Calculated properties

Within r2SCAN+D3(BJ), C₆H₈B₂O₄ (P1̄) (-1.2% biaxial strain parallel to (010)) is found to have a V/N of 8.6 Å³ per atom. Measurements on unstrained C6H8B2O4 (P-1) find a volume of 9.30 Å³/atom (293 K, diffraction).
Within OFR2, orthorhombic IrSi (under uniaxial strain of +4.5% in the [010] direction) is found to have a V/N of 14.3 Å³ per atom. In experiments on unstrained IrSi (Pnma), the volume is 13.99 Å³/atom (diffraction).
NdRh6Ge4 (P-6m2) was studied in r2SCAN, where its V/N equals 15.6 Å³ per atom.
Within PBEsol, luzonite (Cu₃AsS₄) (external pressure of 4.5 GPa) is found to have a V/N of 17.0 Å³ per atom. In the lab, Cu3AsS4 (Pmn21) at ambient pressure shows a volume of 18.46 Å³/atom (diffraction).
SrSiNbVO₈ (P3) was studied in PBEsol, where its V/N equals 13.8 Å³ per atom.
CHF₃ (P6₃) (external pressure of 3 GPa) was studied in HSE06+D3, where its V/N equals 10.0 Å³ per atom.
the strontium rhodium cadmium nitride Sr₂RhCdN (P4/mmm) (under uniaxial strain of -2% in the [001] direction) was studied in SevenNet-l3i5 (machine-learned potential), where its V/N equals 23.5 Å³ per atom.
Within r2SCAN, the aluminum silver fluoride AlAgF₆ (R3̄) is found to have a V/N of 11.7 Å³ per atom.
the hafnium titanium nitride HfTi₂N₃ (C2/m) (+1% biaxial strain parallel to (010)) was studied in r2SCAN, where its V/N equals 10.5 Å³ per atom.
the Yb-Pt compound YbPt₅ (Cm) was studied in r2SCAN, where its V/N equals 17.1 Å³ per atom.
Within PET-OMat-S (machine-learned potential), the lead cadmium selenide Pb₃CdSe₄ (I4/mmm) (I4/mmm ordering) is found to have a V/N of 28.6 Å³ per atom.
HgZn₄S₂Se₃ (R3m) (-1.6% biaxial strain parallel to (101̄0)) was studied in Stillinger-Weber (force field), where its V/N equals 22.2 Å³ per atom.